DFT results

Mg2TaN3 (space group C2/m, No. 12) was studied in HSE06, where its calculated width of the largest electronic gap close to EF equals 2.150 eV and its calculated E_LUMO − E_HOMO equals 2.150 eV.

Within r2SCAN, alpha-Li2IrO3 (space group C2/m) is found to have a calculated width of the largest electronic gap close to EF of 1.623 eV and a calculated E_LUMO − E_HOMO of 0.464 eV. Measurements on it find a band gap of 0.34 eV (optical conductivity onset).

Within r2SCAN, Ba_{Cs} in CsCaAt3 (space group P6_3/mmc, No. 194) (substitution level 1/6) (remark: doubtful: the moment doesn't fit the electron count, so bands are partly filled on this k-mesh) is found to have a calculated width of the largest electronic gap close to EF of 2.991 eV and a calculated E_LUMO − E_HOMO of 0.000 eV.

Within r2SCAN, K_{Ba} in BaPbSn2O6 (space group Pmm2, No. 25) (substitution level 1/4) is found to have a calculated width of the largest electronic gap close to EF of 1.823 eV and a calculated E_LUMO − E_HOMO of 0.000 eV.

Se_{I} (site 2 of 2) in InSnI3 (space group Cmcm, No. 63) (substitution level 1/18) was studied in LDA, where its calculated width of the largest electronic gap close to EF equals 0.842 eV and its calculated E_LUMO − E_HOMO equals 0.033 eV.

Cd3Zn3S2Se4 (space group P3m1, No. 156) was studied in DD-RSH-CAM, where its calculated width of the largest electronic gap close to EF equals 2.246 eV and its calculated E_LUMO − E_HOMO equals 2.246 eV.

Ge_{O} (site 7 of 9) in Ba2V3O9 (space group P2_1, No. 4) (substitution level 1/18) was studied in r2SCAN+rVV10 (remark: doubtful), where its calculated width of the largest electronic gap close to EF equals 1.735 eV and its calculated E_LUMO − E_HOMO equals 0.454 eV.

scheelite lanthanum niobate was studied in HSE06, where its calculated width of the largest electronic gap close to EF equals 5.770 eV and its calculated E_LUMO − E_HOMO equals 5.770 eV. In experiments on LaNbO4 (monoclinic fergusonite, C2/c), the band gap is 4.35 eV (powder, UV-vis diffuse reflectance).

Within vdW-DF3-opt2, Cl_{S} in Re2STe3 (space group P-1, No. 2) (substitution level 1/6) is found to have a calculated width of the largest electronic gap close to EF of 0.292 eV and a calculated E_LUMO − E_HOMO of 0.000 eV.

Within r2SCAN, C_{N} in Zn2GeSiN4 (space group I-42m, No. 121) (substitution level 1/16) (remark: doubtful: the k-mesh, or the interpolation on it, may be too coarse) is found to have a calculated width of the largest electronic gap close to EF of 1.258 eV and a calculated E_LUMO − E_HOMO of 0.000 eV.

Si_{Al} (site 1 of 3) in GaAl3Sb4 (space group Cc, No. 9) (substitution level 1/12) was studied in PBEsol, where its calculated width of the largest electronic gap close to EF equals 0.463 eV and its calculated E_LUMO − E_HOMO equals 0.000 eV.

A sheet of Sb2Te5 was studied in LDA, where its calculated width of the largest electronic gap close to EF equals 0.820 eV and its calculated E_LUMO − E_HOMO equals 0.820 eV.